| Crystal | Space group | System | Method | Result | experimental value |
|---|---|---|---|---|---|
| monoclinic MgZnCdO$_{3}$ | Cm | - | r2SCAN+D3(BJ) | formation energy -1.87 eV/atom | - |
| RuNiSi$_{4}$ | - | (101) slab, about 13 Å thick ({111} on the underlying cubic axes), with Ge for the outermost Si | DFT-LDA | density of states within about 0.2 eV of the Fermi level 0.307 states/eV per atom | - |
| (010) monoclinic Fe$_{3}$CoPdNi surface | Cm | 3.6 Å film | GGA-PBEsol | mean distance to the nearest neighbour 2.384 Å; distance between the film's outermost nuclei 2.221 Å; shortest distance between two atoms 2.321 Å | - |
| KYS2 | R-3m | (11-20) surface, 4.1 Å film | r2SCAN meta-GGA | ionization energy 5.59 eV | - |
| zinc-blende AlP | F-43m | - | GFN1-xTB (tight binding) | volume 21.5 Å³/atom | - |
| GeBi2Te4 | R3m | sheet, 1 layer | r2SCAN meta-GGA | computed band gap 0.53 eV | bulk GeBi2Te4 (alloy, R-3m): band gap = 0.18 eV (10 K, photon-energy-dependent ARPES) |
| CdCl2 | R-3m | sheet, 1 layer | PBE+D3(BJ) | computed smallest direct gap 3.924 eV | bulk CdCl2 (R-3m): band gap = 6.4 eV (single crystal, near-normal-incidence reflectance) |
| hexagonal WMo$_{2}$C$_{3}$ | P-6m2 | - | DFT-LDA | volume 10.0 Å³/atom | - |